- LaTi2Ir2 (I4/mmm): PBEsol formation energy from the elements -0.75 eV atom⁻¹
- trigonal Cd2HgZn3Te6 (P3m1, #156): r2SCAN (remark: without LO-TO splitting) top zone-centre optical mode 191 cm-1
- trigonal Pd3TeS2Se3 (P3m1, #156): rVV10 c33 65.83 GPa, c44 17.00 GPa, νH 0.334
- cubic Ru7Cu (Fm-3m, #225): WC cell volume per atom 13.3 Å^3/atom
- tetragonal B2PAs (P-4m2, #115), -3.6% uniaxial strain along [100]: rMS-RPBEl cell volume per atom 12.5 Å^3/atom
- rhombohedral ordered In0.6Al0.4P0.8Sb0.2 (R3m, #160), +1.5% biaxial strain in the (0001) plane: r2SCAN (remark: without LO-TO splitting) top zone-centre optical mode 433 cm-1
- rock-salt zirconium monocarbide, -1% uniaxial strain along [111]: r2SCAN cell volume per atom 13.0 Å^3/atom; vs experiment: unstrained ZrC (Fm-3m): volume 12.98 Å³/atom (298 K, diffraction)
- orthorhombic TaV2MoP4 (Pmm2, #25): PET-OMat-S (machine-learned potential) formation energy from the elements -0.79 eV atom⁻¹
- rhombohedral ordered Sc0.2In0.6Ga0.2N (R3m, #160), -1.5% biaxial strain in the (0001) plane: HSE06 cell volume per atom 14.1 Å^3/atom
- trigonal SrPbWO6 (P312, #149): PBEsol minimum optical phonon frequency ω_min at the Γ point (imaginary modes negative) 16.50 cm-1, average high-frequency dielectric constant 5.207, zero-frequency electronic refractive index (directional average) 2.282
- Cs2PbCl2At2 (I4/mmm): PET-MAD-S 1.6 (machine-learned potential) (remark: without LO-TO splitting) top zone-centre optical mode 124 cm-1
- monoclinic Ba2SmZrO6 (C2/m, #12): PBEsol bulk modulus B0 131 GPa
- orthorhombic Ni5ZnAl2 (Cmmm, #65): r2SCAN intrinsic resistivity at 300 K 12.4 μΩ cm
- tetragonal ordered Ta2Mo0.5W2.5 (P4/mmm, #123): PBEsol (remark: without LO-TO splitting) top zone-centre optical mode 254 cm-1
- tetragonal AuGaTe2 (I-42d, #122): PBEsol cell volume per atom 29.5 Å^3/atom
- Ag2Al (P-62m): PET-OMAD-S (machine-learned potential) cell volume per atom 16.1 Å^3/atom